NbBiCl in P3m1 | vdW-DF2 | volume: 27 Å³ per atom
In6P5As in C222 | PET-OMat-S (machine-learned potential) | volume: 27 Å³ per atom
GeSiO4 in Imm2, at 7.5 GPa | rigid-ion Morse (force field) | volume: 17 Å³ per atom
GaP, pressure: 3 GPa | PET-OMAD-S (machine-learned potential) | volume: 19 Å³ per atom [measured: GaP (F-43m) at ambient pressure: volume 20.24 Å³/atom (diffraction)]
Ge2SSe3 in C2, -1% biaxial strain in the (100) plane | DFT-PBE | volume: 28 Å³ per atom
LiRhIn2 in Fm-3m | DFT-PBEsol | volume: 17 Å³ per atom
KTiPBr in R3m | DFT-PBEsol | volume: 23 Å³ per atom
CaBi2Pb in P4/mmm | SevenNet-l3i5 (machine-learned potential) | volume: 31 Å³ per atom
AgNiHfO4 in Imma | PBE+U | volume: 13 Å³ per atom
HfV2H4 in I41/a, (100) in-plane biaxial strain of +2% | DFT-PBE | volume: 8 Å³ per atom
Pb2FeNbO6 in P4/mmm | RPBE (remark: doubtful) | volume: 14 Å³ per atom
AlB3N4 in Amm2, at 0.5 GPa | rVV10 | volume: 10 Å³ per atom
hcp Ru in P63/mmc, at 2.5 GPa | DFT-PBE | volume: 14 Å³ per atom [measured: Ru (P63/mmc) at ambient pressure: volume 13.57 Å³/atom (diffraction)]
Ge3C in C2/m, (010) in-plane biaxial strain of -1% | DFT-r2SCAN | volume: 17 Å³ per atom
δ′-NbN in P63/mmc, pressure: 15 GPa | DFT-PBE | volume: 10 Å³ per atom [measured: NbN (P63/mmc) at ambient pressure: volume 10.55 Å³/atom (diffraction)]
3R-MoSSe, ε_[11-20] = -1%, uniaxial | rev-vdW-DF2 | volume: 19 Å³ per atom